DFT results

Crystal & Space group & System & Theory & Remark & Result & expt. \\
\hline
SrPbTi2O6 & P4/mmm & +1.5% biaxial strain in the (001) plane & DFT-PBE & - & average volume per atom 13 Å^3/atom & - \\
Sn3CO8 & Cmmm & - & SevenNet-l3i5 (machine-learned potential) & - & average volume per atom 12 Å^3/atom & - \\
TeMoO$_{6}$ & P4/mmm, no. 123 & at 10 GPa & DFT-r2SCAN & - & theoretical band gap 1.1 eV & - \\
Nb$_{2}$AsP & Imm2, no. 44 & - & TPSS & doubtful & D(E) averaged from about 0.2 eV below to about 0.2 eV above E$_{F}$ 0.175 states/eV per atom & - \\
HfV$_{3}$O$_{8}$ & P$\bar{4}$m2, no. 115 & - & PW91 & - & net magnetic moment μ 0.2 Bohr magnetons per atom & - \\
Hf3ZrO8 & P2/m & - & LAK & doubtful & electron band mass 1.03 m₀ & - \\
SnSiO$_{4}$ & C222$_{1}$, no. 20 & - & optB88-vdW & doubtful: it relaxed to a cell whose proportions differ from the given one's by over 8% & reciprocal of the direction-averaged inverse hole effective mass 4.913 m₀ & - \\
TlLuO$_{2}$ & R$\bar{3}$m, no. 166 & - & DFT-r2SCAN & without LO-TO splitting & highest-frequency Γ mode without LO–TO splitting 489 cm-1 & - \\
CSi$_{3}$ & R3m, no. 160 & - & GFN1-xTB (tight binding) & - & wavenumber of the lowest-lying optical phonon at the Brillouin zone centre (negative if imaginary) 133.6 cm-1 & - \\
NbTi$_{3}$O$_{8}$ & P2/m, no. 10 & +2% biaxial strain in the (010) plane, other dimensions held & rSCAN & doubtful & D(E) averaged from about 0.4 eV below to about 0.4 eV above E$_{F}$ 0.325 states/eV per atom & - \\
HfVN$_{2}$ & P4/mmm, no. 123 & -2.4% uniaxial strain along [100] & DFT (LDA) & not the ground state & net magnetic moment μ 0.0 Bohr magnetons per atom & - \\
NaAgCrF6 & P321 & - & PBE+U & - & net magnetic moment μ 0.2 Bohr magnetons per atom & - \\
Sr2CaF6 & Immm & +1.2% biaxial strain in the (001) plane & r²SCAN+D3(BJ) & - & theoretical lowest direct bandgap 7.764 eV & - \\
Ni$_{3}$Sn$_{2}$Bi$_{2}$ & Cm, no. 8 & +3% uniaxial strain along [100], other dimensions held & DFT-PBE & - & D(E) averaged from about 0.2 eV below to about 0.2 eV above E$_{F}$ 0.542 states/eV per atom; strain energy per atom 7.383 meV per atom; uniaxial tensile stress (negative in compression) 3.519 GPa & - \\
VSnSe4 & P-3m1 & +2.25% biaxial strain in the (0001) plane & PBE+D3(BJ) & - & average volume per atom 23 Å^3/atom & - \\
Zn2STe & P3m1 & -0.75% biaxial strain in the (11-20) plane & Stillinger-Weber (force field) & without LO-TO splitting & highest-frequency Γ mode without LO–TO splitting 423 cm-1 & - \\
Hf2NbVO8 & Cmm2 & -2% uniaxial strain along [100] & DFT-PBEsol & - & net magnetic moment μ 0.2 Bohr magnetons per atom & - \\
Ba3B2As4 & P212121 & at 2 GPa & revPBE+D3(BJ) & - & theoretical band gap 1.2 eV & - \\
GaAlBAs$_{3}$ & Cm, no. 8 & - & rev-vdW-DF2 & - & D$_{calc}$ 4.465 g/cc; average nearest-neighbor distance ⟨d$_{NN}$⟩ 2.219 angstrom; lattice constant a 19.23 angstrom; b lattice parameter 3.797 angstrom; lattice parameter c 7.297 angstrom; conventional unit cell angle β 111.9 ° & - \\
ScInN2 & P-6m2 & +3.6% uniaxial strain along [0001] & r²SCANh & - & theoretical lowest direct bandgap 1.584 eV & - \\
GaAlPSb & Pmm2, no. 25 & - & DFT-r2SCAN & - & reciprocal of the direction-averaged inverse hole effective mass 0.189 m₀ & - \\
zinc blende ZnS & F$\bar{4}$3m, no. 216 & -1% uniaxial strain along [111] & PET-MAD-S 1.6 (machine-learned potential) & without LO-TO splitting & highest-frequency Γ mode without LO–TO splitting 281 cm-1 & unstrained ZnS (F-43m): highest zone-centre phonon = 277 cm⁻¹ (Raman scattering at room temperature) \\
θ-TaN & P$\bar{6}$m2, no. 187 & +2.4% uniaxial strain along [1-100] & DFT-PBEsol & - & average lateral strain -0.475 % & - \\
Sc$_{2}$CaTiO$_{6}$ & R3, no. 146 & - & DFT-PBE & - & reciprocal of the direction-averaged inverse hole effective mass 2.009 m₀ & - \\
WTiO$_{4}$ & Cmmm, no. 65 & +1% biaxial strain in the (010) plane & PET-OMat-S (machine-learned potential) & doubtful: it relaxed to a cell whose proportions differ from the given one's by over 8% & strain energy per atom 3.461 meV per atom; ⟨σ$_{∥}$⟩ (tension positive) 4.597 GPa & - \\
GeSi3C4 & P3m1 & -0.75% uniaxial strain along [0001] & WC & - & theoretical lowest direct bandgap 3.211 eV & - \\
ReSTe & R3m, no. 160 & +1% biaxial strain in the (0001) plane & r²SCAN+D3(BJ) & - & lattice constant a 3.312 angstrom; lattice parameter c 19.73 angstrom; D$_{calc}$ 9.196 g/cc; average nearest-neighbor distance ⟨d$_{NN}$⟩ 2.495 angstrom; d$_{min}$(Re–first shell) 2.363 angstrom; longest Re bond length in the first coordination shell 2.363 angstrom & - \\
zinc blende CdS & F$\bar{4}$3m, no. 216 & -0.75% biaxial strain in the (110) plane & DFT-PBEsol & - & D$_{calc}$ 4.871 g/cc; average nearest-neighbor distance ⟨d$_{NN}$⟩ 2.519 angstrom; d$_{min}$(Cd–first shell) 2.519 angstrom; longest Cd bond length in the first coordination shell 2.521 angstrom; ε$_{⊥}$ (normal to the (110) plane) 0.782 % & unstrained CdS (cubic, F-43m): density = 4.82 g/cm³ \\
hexagonal WSi$_{2}$ & - & -3% biaxial strain in the (0001) plane & DFT-PBE & doubtful: the gap is so narrow that the bands may be inverted & electron band mass 0.35 m₀ & - \\
SbNb$_{2}$AsO$_{10}$ & Pm, no. 6 & +2.4% biaxial strain in the (001) plane & DFT-r2SCAN & - & ⟨σ$_{∥}$⟩ (tension positive) 6.891 GPa & - \\
Na$_{4}$Ga$_{4}$SSe$_{7}$ & P3m1, no. 156 & - & r²SCAN+D3(BJ) & - & formation energy -0.2 eV/atom & - \\
SiGe & Cm, no. 8 & -3% uniaxial strain along [100] & Tersoff (force field) & - & strain energy per atom 7.224 meV per atom; uniaxial tensile stress (negative in compression) -3.216 GPa & - \\